formula	symmetry	system	experiment	method	mean atomic volume [A^3/atom]
trigonal ReS3TeW	P3m1, #156	-	-	PBE+D3(BJ)	19
tetragonal Al2GeNi9	P4/mmm, #123	under biaxial strain of +2.25% in the (100) plane	-	SevenNet-l3i5 (machine-learned potential)	11
trigonal Ga3InS3Se	P3m1, #156	under biaxial strain of +0.8% in the (0001) plane	-	DFT (LDA)	23
alpha-PbO2-type O2Sn	-	-	O2Sn (P42/mnm): volume = 11.91 Å³/atom (diffraction)	DFT (LDA)	12